MACE-MPA-0 (machine-learned potential) run on ScZnGaO₄ (space group R3m, rhombohedral) finished: average volume per atom = 11.7 Å3/atom
PET-OMAD-S (machine-learned potential) run on In₃AsSb₂ (space group Imm2, orthorhombic) finished: average volume per atom = 32.3 Å3/atom
DFT-PBE run on antifluorite potassium sulphide finished: average volume per atom = 34.6 Å3/atom; vs expt.: volume = 33.65 Å³/atom (diffraction)
rSCAN run on HfZr₂O₆ (space group P3̄m1, trigonal) finished: average volume per atom = 10.8 Å3/atom
EAM (force field) run on Mg6CoNi2 (space group P2), +1% biaxial strain in the (001) plane (remark: doubtful: it relaxed to a cell whose proportions differ from the given one's by over 8%) finished: average volume per atom = 19.3 Å3/atom
DFT-PBEsol run on NaAg₄Sb₂ (space group R3̄m, rhombohedral) finished: average volume per atom = 21.9 Å3/atom
Stillinger-Weber (force field) run on cadmium sulphide (CdS) (space group P6₃mc, hexagonal) finished: average volume per atom = 24.8 Å3/atom; vs expt.: CdS (F-43m): volume = 24.81 Å³/atom (diffraction)
PET-MAD-S 1.6 (machine-learned potential) run on NaBH4 (space group Cmcm) finished: average volume per atom = 9.8 Å3/atom
GFN1-xTB (tight binding) run on Ag₂ClBr (space group Amm2, orthorhombic) finished: average volume per atom = 23.4 Å3/atom
DFT-PBE run on cubic hafnia (remark: doubtful) finished: average volume per atom = 11.0 Å3/atom; vs expt.: volume = 11.15 Å³/atom (diffraction)
PET-MAD-S 1.6 (machine-learned potential) run on hexagonal NiSe (space group P63/mmc), -2% biaxial strain in the (11-20) plane finished: average volume per atom = 14.9 Å3/atom; vs expt.: unstrained NiSe (P63/mmc): volume = 15.51 Å³/atom (diffraction)
DFT-PBEsol run on CdHfSi2O7 (space group C2), -1.6% biaxial strain in the (100) plane finished: average volume per atom = 12.0 Å3/atom
DFT-r2SCAN run on WGeSi (space group Cm, monoclinic), uniaxial strain ε = +1% along [010] finished: average volume per atom = 14.3 Å3/atom
MACE-MPA-0 (machine-learned potential) run on Co₂AgPd (space group P6̄m2, hexagonal), uniaxial strain ε = -1.6% along [11̄00] finished: average volume per atom = 14.0 Å3/atom
DFT-PBE run on La3MnAl2O9 (space group P4/mmm) finished: average volume per atom = 11.4 Å3/atom
DFT-PBEsol run on CuPt-ordered Ga2PAs (space group R3m) finished: average volume per atom = 21.8 Å3/atom